Calculated properties

Crystal  Space group  System  Functional  Remark  Result  experiment
CuHgSBr  Pmma  -  r2SCAN + spin-orbit coupling  -  spin splitting ΔE_VB 0.00 meV; valence-band spin-splitting coefficient α 0.00 eV Å; spin-splitting energy ΔE (CB) 0.00 meV; spin-splitting parameter α of the conduction band 0.00 eV Å  -
Na4CuAuP2  C2/m  -  r²SCAN  -  EFG V_zz (Na) -0.62 ×10²¹ V/m²; electric field gradient asymmetry η at the sodium nucleus 0.42; Na quadrupolar coupling constant C_Q (absolute value) 1.56 MHz; highest-frequency Na NQR line 0.805 MHz; EFG V_zz (Cu) -8.85 ×10²¹ V/m²; electric field gradient asymmetry η at the copper nucleus 0.41  -
ThI2Cl2  C2/m  -  r2SCAN+rVV10  elastically unstable  calculated density 4.89 g/cc  -
C8H16N2S4  P21/c  -  r2SCAN+rVV10  -  electron band mass 4.70 m_e  -
YPd2Sn  P21/m  -  r²SCAN  -  Pd–Sn nearest-neighbor distance 2.79 Å; Y–Pd nearest-neighbor distance 2.79 Å  -
Ca4PdN2  Cmcm  -  r²SCAN  -  G-modulus 34.8 GPa; Young's modulus (Y) 88.7 GPa; Poisson ratio 0.28; calculated density 3.58 g/cc; bulk modulus 66.1 GPa; universal anisotropy 0.13  -
Zr2Ta3Ir  P63/mmc  -  r²SCAN  metallic, and in good metals electrons carry most of the heat  Pugh's ductility index (B/G) 2.30; longitudinal elastic wave velocity (v_l) 4.74 km/s; transverse wave speed c_T 2.48 km/s; mean sound speed 2.78 km/s; θ_Debye 308 K; minimum lattice contribution to the thermal conductivity 0.75 W m⁻¹ K⁻¹  -
YRh2Ga  R-3m  -  r²SCAN  -  G-modulus 62.0 GPa; Young's modulus (Y) 164 GPa; Poisson ratio 0.32; calculated density 8.80 g/cc; bulk modulus 154 GPa; universal anisotropy 0.45  -
MnPd14Ge  Amm2  -  r²SCAN  -  Mn 3d partial density of states at the Fermi level per eV per Mn atom 0.19; Pd 4d partial density of states at the Fermi level per eV per Pd atom 1.29; Ge 4s partial density of states at the Fermi level per eV per Ge atom 0.11; Ge 4p partial density of states at the Fermi level per eV per Ge atom 0.27  -
La2CoGe  P2_1/m  -  r²SCAN  -  Drude plasma energy ħΩ_p 1.88 eV; v_F,rms 2.29 ×10⁵ m/s; product of electrical resistivity ρ and carrier mean free path λ 36.9 ×10⁻¹⁶ Ω m²; ω_p,min 1.56 eV; maximum plasma energy ħω_p 2.08 eV; ρ × λ (best axis) 31.8 ×10⁻¹⁶ Ω m²  -
Ac2SiCl2  P-3m1  -  r2SCAN+rVV10  -  G-modulus 26.0 GPa; Young's modulus (Y) 66.6 GPa; Poisson ratio 0.28; calculated density 5.86 g/cc; bulk modulus 50.0 GPa; universal anisotropy 0.64  -
LiBiF6  R-3  -  r²SCAN  -  electron band mass 1.40 m_e  -
La2NiCu3Sn4  P-4m2  119Sn Mössbauer spectrum  r²SCAN  -  mean isomer shift δ with respect to CaSnO3 or SnO2 1.81 mm/s  -
ZnSnSb2  P-4m2  -  r2SCAN+rVV10  -  Fermi-level density of states g(E_F) in the presence of SOC 0.03 per eV per atom  -
MgGa  I41/a  -  r²SCAN  -  volume 19.0 Å³ per atom  volume = 19.16 Å³/atom (diffraction)
TiMnRh4Zn2  P4/mmm  -  r²SCAN  -  electron occupation of the 3d subshell per zinc atom 10; centroid of the occupied Zn 3d PDOS (E_F = 0) -6.91 eV  -
Be3WN4  Pmn2_1  -  r²SCAN  -  electron band mass 1.40 m_e  -
LaIn2Ge  P4mm  -  r²SCAN  -  average Bader volume per La atom 24.1 Å³; average Bader volume per In atom 26.4 Å³; average Bader volume per Ge atom 28.1 Å³  -
Ra2La2Cu2Ti2O11  P4/mmm  -  r2SCAN shifted to the HSE06 gap  -  zero-frequency electronic refractive index 2.27; ε_inf 5.14; n(589 nm) 2.41; long-wavelength birefringence 0.220; 589 nm birefringence 0.347; ν_d 9.0  -
Ca2ScZn3  Cmmm  -  r²SCAN  -  electron occupation of the 3d subshell per scandium atom 2.2; centroid of the occupied Sc 3d PDOS (E_F = 0) -1.39 eV; electron occupation of the 3d subshell per zinc atom 10; centroid of the occupied Zn 3d PDOS (E_F = 0) -7.20 eV  -
La2FePdO6  C2/m  -  r2SCAN+U  -  conduction-band density-of-states effective mass 1.2 m_e; N_c at room temperature 3.1e+19 cm⁻³; energy difference from the first conduction band to the next with the same spin 1.35 eV; E_CBM(opposite spin) − E_CBM 0.48 eV; hole effective mass 1.0 m_e; hole density-of-states effective mass 1.2 m_e  -
PuSb2  Cmce  -  r2SCAN+rVV10  -  closest Sb–Sb contact distance 2.87 Å; Pu–Sb nearest-neighbor distance 3.13 Å  -
CsCl-type HoZn  -  -  r²SCAN  -  Drude plasma energy ħΩ_p 4.45 eV; v_F,rms 4.09 ×10⁵ m/s; product of electrical resistivity ρ and carrier mean free path λ 11.4 ×10⁻¹⁶ Ω m²  -
Sc3Mn4Ge4  Immm  -  r²SCAN  -  ΔE_f -0.59 eV/atom  -